First-principles data

[DFT-r2SCAN] Co3ZnN (space group No. 221), ferromagnetic order (remark: doubtful: it includes the strain energy of another functional's geometry): formation energy = -0.1 eV/atom
[DFT-PBEsol] YTaCu2Si4 (space group P4mm): density of states within about 0.2 eV of the Fermi level = 0.280 states/eV per atom
[PET-MAD-S 1.6 (machine-learned potential)] La2Au2GeSn (space group No. 156): lowest optical phonon at the zone centre (negative if imaginary) = 31.25 cm⁻¹
[PBE+D3(BJ)] TiPt3SSe7 (space group No. 156): density of states within about 0.4 eV of the Fermi level = 0.294 states/eV per atom, spin polarisation near the Fermi level = 10.43 %, largest spin moment on one atom = 0.122 μB
[PET-OMat-S (machine-learned potential)] CdTiBi2 (space group R-3m): lowest optical phonon at the zone centre (negative if imaginary) = 32.81 cm⁻¹
[r2SCAN+D3(BJ)] SiSe2 (space group Ibam): mean electron effective mass = 0.67 m_e
[RPBE] SnHfSi2O8 (space group No. 47): volume = 11 Å³/atom
[DFT (LDA)] HfZrW4 (space group F-43m), +4.5% biaxial strain in the (001) plane, other dimensions held: calculated band gap = 0.0 eV
[PET-OMAD-S (machine-learned potential)] Ca2HfZrS6 (space group R3), at 2 GPa: volume = 22 Å³/atom
[DFT-PBEsol] Pb3HfNb2O9 (space group No. 65), +0.5% (001) biaxial strain: density of states within about 0.4 eV of the Fermi level = 0.314 states/eV per atom, energy relative to the unstrained cell = 0.720 meV/atom, mean in-plane stress, positive in tension = 1.889 GPa
[DFT-PBEsol] K2Sn2Se5 (space group C2/c), at 4.5 GPa: mean electron effective mass = 0.39 m_e
[DFT-PBE] pyrochlore Bi2Sn2O7: lattice constant a = 10.75 Å, density = 8.206 g/cm³, mean distance to the nearest neighbour = 2.159 Å, shortest distance from Bi to its first shell of neighbours = 2.327 Å, longest distance from Bi to its first shell of neighbours = 2.621 Å
[optB88-vdW] Zn5Se4Te (space group No. 44): volume = 25 Å³/atom
[DFT-r2SCAN] Li (space group Im-3m): volume = 21 Å³/atom; vs lab value: volume 21.63 Å³/atom (293 K, diffraction)
[r2SCAN+D3(BJ)] W3NbS4Te4 (space group No. 156): lattice constant a = 3.383 Å, lattice constant c = 26.22 Å, density = 8.200 g/cm³, mean distance to the nearest neighbour = 2.536 Å, shortest distance from W to its first shell of neighbours = 2.434 Å, longest distance from W to its first shell of neighbours = 2.716 Å
[PW91] NaMnBi (space group No. 129), +1.5% (110) biaxial strain: net magnetic moment = 0.0 μB/atom